Simulation summary

According to r²SCAN, AsGaO₂S (space group P4mm, no. 99) has a volume of 14.3 Å³/atom. At the HSE level, SiC₂N₄ (space group Pn3̄m, no. 224) (+2.4% biaxial strain parallel to (111)) shows a calculated band gap of 5.58 eV. At the GGA-PBEsol level, Al₅Ni₃PtIr (space group P4mm, no. 99) shows a formation energy of -0.78 eV/atom. According to GGA-PBEsol, GaIn₂Zr₃ (space group P4/mmm, no. 123) (-0.75% strain applied along the [100] axis) has a volume of 20.1 Å³/atom. At the r²SCAN level, PtHfS₃Te (space group P3m1, no. 156) (in the HfSnS₃Te lattice) shows a calculated smallest direct gap of 1.244 eV. At the r²SCAN level, Hg₂U (space group P6/mmm, no. 191) (+2.4% biaxial strain parallel to (0001)) shows a volume of 23.9 Å³/atom. Experimentally, unstrained Hg2U (P6/mmm) has a volume of 23.00 Å³/atom (diffraction). According to AM05, NiFe₃ (space group Pm3̄n, no. 223) (remark: doubtful: it includes the strain energy of another functional's geometry) has a formation energy of 0.06 eV/atom. According to r²SCAN, Cd₃Ru₂Y (space group P6/mmm, no. 191) has a formation energy of 0.12 eV/atom. At the GW (G0W0@PBEsol) level, AlGeTe3 (space group P-31m) (on the lattice of InGeTe3) shows a calculated smallest direct gap of 1.506 eV. According to MACE-MPA-0 (machine-learned potential), CuAg (space group R3̄m, no. 166) has a bulk modulus of 103 GPa. At the GGA-PBEsol level, Ta6MoW4Rh (space group Imm2) shows a density of states within about 0.4 eV of the Fermi level of 0.542 states/eV per atom. At the MACE-MPA-0 (machine-learned potential) level, La6Al2NO (space group Fm-3m) shows a longitudinal speed of sound in a polycrystal of 4.338 km/s, a transverse speed of sound in a polycrystal of 2.404 km/s and an elastic Debye temperature of 269.9 K. At the HSE level, Ga2In2B2AsSb5 (space group Pmm2) (at 1.5 GPa) shows a calculated smallest direct gap of 0.485 eV. At the GGA-PBEsol level, SnAg₂STe₂ (space group P3m1, no. 156) (remark: without LO-TO splitting) shows a highest zone-center phonon frequency of 196 cm-1. At the GGA-PBEsol level, MnPd₈ (space group I4/mmm, no. 139) (magnetic moments reversed on every other (101) plane) (remark: doubtful: the k-mesh, or the interpolation on it, may be too coarse) shows an energy relative to the ferromagnetic start of -43.63 meV per Mn atom. At the r²SCAN level, BiMnLi (space group P4/nmm, no. 129) (remark: not the ground state; without LO-TO splitting) shows a highest zone-center phonon frequency of 285 cm-1. According to PBEsol+SOC, Mn2S3 (space group R-3c) has a net magnetic moment of 0.00 μB/atom. At the PET-MAD-S 1.6 (machine-learned potential) level, In₃AuSb₂Te₂ (space group P4̄m2, no. 115) (remark: without LO-TO splitting) shows a highest zone-center phonon frequency of 177 cm-1. According to r²SCAN, Al₄In₂As₃P₃ (space group P3m1, no. 156) (+1.5% biaxial strain parallel to (0001)) has a volume of 23.9 Å³/atom. According to r²SCAN, Ba2PtCuZn6 (space group Fm-3m) has a volume of 22.5 Å³/atom. According to rev-vdW-DF2, CdMg₂GeSe₄ (space group Cm, no. 8) has a density of states within about 0.2 eV of the Fermi level of 0.042 states/eV per atom. According to GGA-PBEsol, PtPdFe₄B₄ (space group P4/m, no. 83) (magnetic moments reversed on every other (001) plane) has a volume of 9.5 Å³/atom. According to r2SCAN+D3(BJ), ScSiSe₃ (space group R3̄, no. 148) has a hole mass (harmonic mean over directions) of 2.163 m_e. At the r2SCAN+D3(BJ) level, Si6H12N3OP (space group R3m) (remark: doubtful) shows a hole mass (harmonic mean over directions) of 7.538 m_e.